Simulation summary

Al in Fm-3m, neutral H interstitial, 27-atom cell by PBE+D3(BJ) (remark: doubtful) => N(E) within ~0.4 eV of E$_F$ 0.413 states/eV per atom
ε-Au$_3$In by DFT-PBE => atomic volume 19.3 Å3/atom [expt.: volume = 17.98 Å³/atom (diffraction)]